r2SCAN meta-GGA predicts that Ba2 F1 Ga1 O3 [#129] has a me* (∥ ab) of 0.31 m₀ and a conduction-band effective mass along c of 4.4 m₀. r2SCAN+rVV10 predicts that barium silver uranium sulfide (Ba2AgUS5) [#36] has an electron effective mass along [100] of 7.3 m₀ and a conduction-band effective mass along c of 11 m₀. r2SCAN meta-GGA gives CeGdCu2O2Te2 [P4mm] a me* (∥ ab) of 1.2 m₀. r2SCAN+rVV10 predicts that potassium cerium thorium selenide (K3Ce3ThSe8) [#166] has a me* (∥ ab) of 12 m₀. r2SCAN+rVV10 gives C14H17N3S [#2] a me* at 25° from the (100) plane normal of 2.0 m₀, an effective electron mass at 5° to the [111] direction of 9.8 m₀ and an effective electron mass at 22° to the [01−1] direction of 46 m₀. r2SCAN+rVV10 gives Cl1 I2 Nb1 O1 [#5] an effective electron mass at 5° to the c direction of 2.6 m₀, a conduction-band effective mass along b of 7.0 m₀ and a me* at 5° from the (100) plane normal of 15 m₀. r2SCAN+rVV10 gives Cl6 Cs1 H1 Pu1 [#1] a conduction-band effective mass along c of 35 m₀. r2SCAN meta-GGA predicts that antipolar orthorhombic zirconium dioxide has a conduction-band effective mass along c of 1.3 m₀, an electron effective mass along [100] of 1.9 m₀ and a conduction-band effective mass along b of 5.3 m₀. r2SCAN meta-GGA gives scandium indium oxide (Sc4In2O9) [#165] a me* (∥ ab) of 0.53 m₀ and a conduction-band effective mass along c of 0.55 m₀. r2SCAN+U+rVV10 predicts that C5H6N2NiO6 [#2] has an effective electron mass at 4° to the [11−1] direction of 1.9 m₀, an effective electron mass at 4° to the [111] direction of 3.0 m₀ and an effective electron mass at 7° to the [1−10] direction of 48 m₀. r2SCAN meta-GGA gives rubidium zinc beryllium fluoride (RbZnBe3F9) [#188] a me* (∥ ab) of 0.64 m₀ and a conduction-band effective mass along c of 0.61 m₀. r2SCAN+rVV10 predicts that barium magnesium sulfide (BaMgS2) [#63] has an electron effective mass along [100] of 0.34 m₀, a conduction-band effective mass along b of 0.52 m₀ and a conduction-band effective mass along c of 0.80 m₀. r2SCAN+rVV10 gives C9H4MnN2O4 [#14] a conduction-band effective mass along b of 6.5 m₀ and a me* at 14° from the (100) plane normal of 7.5 m₀. r2SCAN+U gives As1 Ni1 O4 [#109] a me* (∥ ab) of 3.2 m₀ and a conduction-band effective mass along c of 1.9 m₀. r2SCAN meta-GGA predicts that thallium zinc beryllium fluoride (TlZnBe3F9) [#188] has a me* (∥ ab) of 1.9 m₀ and a conduction-band effective mass along c of 0.49 m₀. r2SCAN+U predicts that sodium niobium tungsten oxide (NaNb2WO8) [#2] has an effective electron mass at 15° to the [110] direction of 0.59 m₀, an effective electron mass at 13° to the c direction of 1.1 m₀ and an effective electron mass at 11° to the [1−10] direction of 3.8 m₀. r2SCAN meta-GGA predicts that cerium protactinium oxide (CePa2O7) [#166] has a me* (∥ ab) of 6.6 m₀. r2SCAN meta-GGA gives Ca2 N1 O3 P1 [#62] an electron effective mass along [100] of 0.62 m₀, a conduction-band effective mass along c of 0.63 m₀ and a conduction-band effective mass along b of 0.68 m₀. r2SCAN+rVV10 predicts that phosphorus [#38] has an electron effective mass along [100] of 0.38 m₀, a conduction-band effective mass along c of 0.62 m₀ and a conduction-band effective mass along b of 0.76 m₀. In experiments on P (black phosphorus, Cmce), the electron mass is 0.33 m_e (single crystal, cyclotron mass, field perpendicular to ac plane, 10.4 meV, cyclotron resonance). In experiments on P (orthorhombic black phosphorus, Cmce), the electron mass is 0.047 m_e (single crystal, along c, time-resolved ARPES). r2SCAN meta-GGA gives YCuSnS3 [Cmcm] an electron effective mass along [100] of 0.47 m₀, a conduction-band effective mass along b of 0.51 m₀ and a conduction-band effective mass along c of 1.6 m₀. r2SCAN meta-GGA predicts that lithium platinum sulfide (Li2PtS2) [#71] has an electron effective mass along [100] of 0.26 m₀, a conduction-band effective mass along c of 0.50 m₀ and a conduction-band effective mass along b of 4.2 m₀. r2SCAN+U gives rubidium potassium nickel fluoride (Rb2KNiF6) [#139] a me* (∥ ab) of 7.8 m₀ and a conduction-band effective mass along c of 2.3 m₀. r2SCAN+rVV10 gives francium copper antimonide (Fr3Cu3Sb2) [#166] a me* (∥ ab) of 0.40 m₀ and a conduction-band effective mass along c of 0.31 m₀. r2SCAN+rVV10 predicts that Hg2Sn3S8 [C2/m] has a me* at 13° from the (100) plane normal of 0.16 m₀ and a me* perpendicular to that axis of 0.14 m₀.